Calculated properties

HSE06 hybrid DFT run on ScHf2N3 (P-3m1), (11-20)-oriented surface, 9.5 Å film finished: work function = 3.05 eV
HSE06 hybrid DFT run on Ga4AlN3P2 (C2), (100)-oriented surface, 3.8 Å film finished: calculated smallest direct gap = 0.543 eV
r2SCAN meta-GGA run on In4AsNSb2 (Pm) finished: transverse speed of sound in a polycrystal = 2.008 km/s, elastic Debye temperature = 221.2 K
TM run on ScInAl2N4 (C2/m), (010)-oriented surface, 4.6 Å film finished: work function = 4.22 eV
r2SCAN+D3(BJ) run on monoclinic GaTe finished: hole mass (harmonic mean over directions) = 0.375 m_e [expt.: hole mass = 0.6 m_e (single crystal, density-of-states mass from a fit to Hall data)]
HSE06 hybrid DFT run on YScInAl (F-43m), (110)-oriented surface, 7.5 Å film (remark: doubtful: it includes the strain energy of another functional's geometry) finished: surface energy = 1.09 J/m2
r2SCAN meta-GGA run on NbPd2 (Immm), (010)-oriented surface, 9.8 Å film finished: density of states within about 0.2 eV of the Fermi level = 0.840 states/eV per atom
HSE06 hybrid DFT run on SrRhO6I (P312), (11-20)-oriented surface, 5.2 Å film finished: calculated smallest direct gap = 2.564 eV
AM05 run on chalcopyrite CdSiAs2, Rh_Si, 1 in 8 (remark: doubtful) finished: net spin moment of the cell = 0.394 μB, largest spin moment on one atom = 0.121 μB
r2SCAN meta-GGA run on KNbO3 (Amm2), Na_K, 1 in 6 finished: substitution energy = 0.32 eV
r2SCAN meta-GGA run on gamma-TiAl (P4/mmm), Sb_Ti, 1 in 16 finished: substitution energy = 1.13 eV
SOGGA run on Hf3Zr3NiSb2 (P31m), neutral Zr vacancy, 27-atom cell, from the pure elements (remark: doubtful: it includes the strain energy of another functional's geometry) finished: formation energy = 3.46 eV
r2SCAN+SOC run on HfZrNb2Sn2 (I4mm), (100)-oriented surface, 8.0 Å film finished: work function = 4.25 eV
r2SCAN meta-GGA run on cotunnite HfO2 (Pnma), Ca substituting for Hf, 1 in 16 (remark: doubtful) finished: substitution energy = 6.73 eV
DFT (PBEsol) run on Ba2SnTeS6 (Pmn21) finished: density = 4.651 g/cm³, mean distance to the nearest neighbour = 2.650 Å, lattice constant a = 6.887 Å, lattice constant b = 6.514 Å, lattice constant c = 11.36 Å, mean distance from Te to its 3 nearest neighbours = 2.543 Å
optB88-vdW run on HfV2O7 (Pa-3), Ge substituting for O (next to 2 V), 1 in 28 (remark: doubtful: it includes the strain energy of another functional's geometry) finished: substitution energy = 6.66 eV